At the optB88-vdW level, cadmium diarsenide (CdAs₂) (space group I4₁22, #98) shows an E_form of -0.06 eV atom⁻¹. Measurements on it find a formation enthalpy of -17.5 kJ/mol, or -0.0605 eV/atom (tetragonal, 298 K).
According to PET-OMAD-S (machine-learned potential), copper germanium selenide (Cu₂GeSe₃) (space group Cc, #9) has an E_form of -0.23 eV atom⁻¹. Experimentally, Cu2GeSe3 (Cc) has a formation enthalpy of -170 kJ/mol (at 298 K, by electromotive force measurements).
According to GGA-PBEsol, Al₂Cu₄MnZn (space group P4/mmm, #123) has an E_form of -0.13 eV atom⁻¹.
According to HSE06 hybrid DFT, delta-Al₃Pd₂ (space group P3̄m1, #164) (remark: doubtful: it includes the strain energy of another functional's geometry) has an E_form of -0.92 eV atom⁻¹.
At the PBEsol+D3(BJ) level, C₂Cu₂N₂SSe (space group Pc, #7) (2 + 2 superlattice) (remark: doubtful: it includes the strain energy of another functional's geometry) shows an E_form of 0.39 eV atom⁻¹.
At the GGA-PBEsol level, Rh₆SbTa (space group P4/mmm, #123) (2 + 2 superlattice) shows an E_form of -0.45 eV atom⁻¹.
At the optPBE-vdW level, AuGa₂InLa (space group Imm2, #44) (remark: doubtful: it includes the strain energy of another functional's geometry) shows an E_form of -0.57 eV atom⁻¹.
According to WC, AuMgPtTa (space group P4mm, #99) (3 + 3 superlattice) (remark: doubtful: it includes the strain energy of another functional's geometry) has an E_form of -0.52 eV atom⁻¹.